DFT results

| crystal | symmetry | case | functional | remark | result | experimental value |
|---|---|---|---|---|---|---|
| Ni2TaAl | Fm-3m | - | OFR2 | - | V/N 13.0 Å³/atom | - |
| ZnS2 | Pa-3 | - | revPBE | - | calculated energy band gap 1.42 eV | band gap = 2.7 eV |
| Br3 Cs1 Mn1 | P6$_{3}$/mmc | - | vdW-DF-cx | - | c$_{33}$ 40.9 GPa; c$_{44}$ 4.7 GPa; c$_{66}$ 10.4 GPa | C33 = 39.3 GPa (single crystal, 298 K, ultrasonic phase comparison), C44 = 2.9 GPa (single crystal, 298 K, ultrasonic phase comparison) |
| Heusler Mn2VAl | Fm-3m | - | RPBE | - | a-axis lattice constant 5.863 Å | a = 5.874 Å (L21, 298 K) |
| cubic LiI | - | - | optB88-vdW | - | heat of formation -1.29 eV per atom | formation enthalpy = -270.3 kJ/mol (cubic, 298 K) |
| CaSnSiO5 | C2/c | - | DFT-LDA | - | heat of formation -2.85 eV per atom | - |
| rutile-type CrO$_{2}$ | - | - | r²SCAN+D4 | - | m$_{spin}$(Cr) 1.82 μ_B | - |
| RbOs2O6 | Fd-3m | - | vdW-DF3-opt2 | - | calculated energy band gap 0.00 eV | band gap = 0 eV (a metal, no gap) |
| bcc Na | - | - | r²SCAN, Reuss's bound at 300 K | - | incompressibility 7 GPa | bulk modulus = 6.3 GPa (299 K, direct isothermal compression) |
| monoclinic HfO2 | P21/c | - | HSE06 hybrid DFT | - | heat of formation -3.64 eV per atom | formation enthalpy = -1113 kJ/mol (monoclinic, 298 K) |
| perovskite RbMnF3 | Pm-3m | on the r2SCAN+U structure | r²SCAN+U with independent particles and HSE06's gap | - | ε$_{inf}$ 2.27 | electronic permittivity = 2.09 (single crystal, infrared reflectivity at room temperature) |
| α-NbO2 | I41/a | - | PBE0 | - | ε(0) 23.6 | static permittivity = 28 (low-temperature phase (distorted rutile), in the basal plane, 298 K, IR reflectance oscillator fit) |
| Mn7 O12 Si1 | I4$_{1}$/acd | - | BLYP | - | m$_{spin}$(Mn) 3.83 μ_B | - |
| zircon-type HoVO$_{4}$ | - | - | AM05 | - | a-axis lattice constant 7.095 Å; unit cell dimension c 6.215 Å | a = 7.06, c = 6.25 Å (diffraction) |
| spinel CdFe2O4 | Fd-3m | - | r²SCANh | - | heat of formation -1.64 eV per atom | formation enthalpy = -1069.8 kJ/mol |
| Cr1 O4 Pb1 | P2$_{1}$/c | - | rev-vdW-DF2 | - | heat of formation -1.80 eV per atom | formation enthalpy = -930.9 kJ/mol (298.15 K) |
| spinel-type K$_{2}$Hg(CN)$_{4}$ | - | - | HSE06+D3 | - | incompressibility 18 GPa | - |
| chalcopyrite CuInSe2 | I-42d | - | DFT (PBEsol) | - | incompressibility 63 GPa | bulk modulus = 75 GPa |
| B4 Mg1 | Pnma | - | r2SCAN meta-GGA | - | a-axis lattice constant 5.488 Å; b 4.378 Å; unit cell dimension c 7.380 Å | a = 5.464, b = 4.428, c = 7.472 Å (diffraction, on the paper's own axes) |
| Ba1 Ho2 O5 Zn1 | Pnma | - | PBE0 | - | V/N 13.6 Å³/atom | volume = 13.87 Å³/atom (diffraction) |
| Hf$_{2}$SnC MAX phase | - | - | r²SCAN+rVV10, corrected for spin-orbit coupling | - | heat of formation -0.88 eV per atom | - |
| garnet-type Co$_{3}$Al$_{2}$Si$_{3}$O$_{12}$ | - | - | r²SCANh | in its own antiferromagnetic order | magnetization M 0.00 μB per atom | - |
| thenardite-type Ag$_{2}$SO$_{4}$ | - | - | revTPSS | - | a-axis lattice constant 5.520 Å; b 11.214 Å; unit cell dimension c 12.473 Å | a = 5.796, b = 10.224, c = 12.667 Å (diffraction, on the paper's own axes) |
| geikielite (MgTiO$_{3}$) | R$\bar{3}$ | - | PBE0 | of the electrons alone, at long wavelengths | real part of the refractive index 2.02; double refraction 0.229 | refractive index = 2.19 (geikielite (hexagonal), mean index) |
| L12 Ni$_{3}$Al | - | - | r²SCAN+rVV10 | - | incompressibility 208 GPa | bulk modulus = 173.9 GPa (L1_2) |
| Ga1 Sb1 | - | - | vdW-DF3-opt2 | - | isotropic shear modulus 29.1 GPa; isotropic Young's modulus 72.3 GPa; polycrystalline Poisson's ratio ν 0.243; c$_{11}$ 73.9 GPa; c$_{12}$ 33.5 GPa; c$_{13}$ 33.5 GPa | shear modulus = 34 GPa (polycrystal, 298 K), Young's modulus = 76 GPa (cubic, 298 K), Poisson's ratio = 0.31 (zincblende), C11 = 88.5 GPa (cubic, 298 K), C12 = 40.4 GPa (single crystal, 298 K, adiabatic) |
| Bi1 O12 P3 Pb3 | Cc | - | revPBE | - | a-axis lattice constant 10.735 Å; b 15.156 Å; unit cell dimension c 9.277 Å; unit-cell angle β 125.30 deg | - |
| Br1 Na1 O3 | P2$_{1}$3 | - | HSE06+D3 | - | calculated energy band gap 6.53 eV | optical gap = 4.85 eV (single crystal, fundamental absorption, indirect transitions, optical absorption) |
| Cl5 K1 Pb2 | P2$_{1}$/c | - | LAK | - | incompressibility 26 GPa | - |
| InGaO$_{3}$ II | - | - | r²SCAN0 | - | calculated energy band gap 4.60 eV | InGaO3 (β-Ga2O3 type, C2/m): band gap = 3.3 eV (approximate) |
| pyrite-type MnTe$_{2}$ | - | - | vdW-DF2 | - | a-axis lattice constant 7.146 Å | a = 6.95 Å (C2 (pyrite type), diffraction) |
| B3 K1 O5 | P2$_{1}$/c | - | PBE0 | - | V/N 12.3 Å³/atom | - |